[HSE06] cubic AgPdLuMg (F-43m): computed band-gap energy = 0.00 eV
[PBEsol] Hf3NbCN3 (Pmmm): mean density of states in a window of roughly ±0.2 eV centred on EF = 0.305 states/eV per atom, shear modulus (VRH average) = 180.7 GPa, polycrystalline Young's modulus (Hill) = 447.5 GPa, VRH Poisson's ratio = 0.238, polycrystalline P-wave velocity = 6.503 km s⁻¹, shear sound speed (polycrystalline) = 3.811 km s⁻¹
[PBEsol] IrGe2 (Fm-3m): E_form = -0.26 eV atom⁻¹
[r2SCAN] triclinic InMnAgS3 (P1), (001)-plane biaxial strain: -1%: computed band-gap energy = 1.12 eV
[PET-OMat-S (machine-learned potential)] monoclinic BeCsBrCl2 (Cc), under uniaxial strain of -2.4% in the [100] direction (remark: doubtful: it relaxed to a cell whose proportions differ from the given one's by over 8%): mean atomic volume = 34.1 Å^3/atom
[PBEsol] orthorhombic Al2GaAs2Sb (Imm2) (remark: doubtful): electron band mass = 0.35 m0
[HSE06] TiTaNb6 (Amm2): E_form = 0.02 eV atom⁻¹
[PET-OMat-S (machine-learned potential)] trigonal NbTaTi (P3m1) (remark: without LO-TO splitting): maximum zone-center phonon frequency (no LO-TO splitting) = 163 cm-1
[AM05] Ag2SnSSe2 (Cmc21): computed band-gap energy = 0.00 eV
[r2SCAN+rVV10] tetragonal NiCo2LaC (P4/mmm): mean density of states in a window of roughly ±0.4 eV centred on EF = 0.678 states/eV per atom
[PBEsol] tetragonal AuRhHf4 (P4/mmm): computed band-gap energy = 0.00 eV
[r2SCAN] orthorhombic AlNi8La2Si (Immm): lowest Γ-point phonon frequency excluding acoustic modes (imaginary reported as negative) = 75.05 cm-1
[PBEsol] tetragonal In2CaTe4 (I-4): compression modulus = 17 GPa
[HSE06+D3(BJ)] ZrSe3 (P21/m), -1% uniaxial strain along [010]: mean atomic volume = 22.3 Å^3/atom [experiment: unstrained ZrSe3 (P21/m): volume 23.89 Å³/atom (diffraction)]
[HSE06] orthorhombic ordered VGe0.5Sn0.5 (Pmm2): mean density of states in a window of roughly ±0.2 eV centred on EF = 0.579 states/eV per atom
[HSE06+D3(BJ)] SmYO2Br2 (Imma): computed band-gap energy = 3.16 eV
[LDA] tetragonal PdPtFeV (I-4m2) (remark: doubtful): E_form = -0.27 eV atom⁻¹
[optB88-vdW] Ga5P4Sb (I-4m2): computed direct gap Eg,dir = 0.495 eV
[PBEsol on HSE06 bands with spin–orbit coupling] MgCdS2 (P3m1), -2% uniaxial strain along [1-100]: directionally averaged electron mobility at 300 K = 265.6 cm2/V·s, longitudinal electron mobility (parallel to stress, 300 K) = 268.1 cm2/V·s, μn (⊥ stress, avg., 300 K) = 264.3 cm2/V·s, p-type carrier mobility at 300 K (orientational average) = 23.69 cm2/V·s, μh along the stress axis at 300 K = 46.49 cm2/V·s, mean hole mobility transverse to the applied stress at 300 K = 12.29 cm2/V·s
[r2SCAN] tetragonal PbBa4Te5 (I4/mmm) (remark: without LO-TO splitting): maximum zone-center phonon frequency (no LO-TO splitting) = 129 cm-1
[PET-OMAD-S (machine-learned potential)] Pb4MgTeSe4 (I4/m): mean atomic volume = 27.8 Å^3/atom
[r2SCAN] hexagonal Al3CuSc3Si2 (P-62m): phonon-induced electrical resistivity parallel to the basal plane at 300 K = 24.53 μΩ·cm, e-ph resistivity at 300 K (I ∥ c) = 50.13 μΩ·cm, EPC constant λ = 0.361, average distance an electron travels between collisions at 300 K = 6.583 nm
[AM05] monoclinic PbSrBa2Te2S2 (P2/m) (remark: doubtful: it includes the strain energy of another functional's geometry): E_form = -1.45 eV atom⁻¹
[PBEsol] rhombohedral VCu3Se3Te (R3m): elastic stiffness constant C13 = 28.12 GPa, elastic stiffness constant C33 = 69.79 GPa, elastic stiffness constant C44 = 26.93 GPa, VRH Poisson's ratio = 0.258, polycrystalline P-wave velocity = 3.522 km s⁻¹, shear sound speed (polycrystalline) = 2.012 km s⁻¹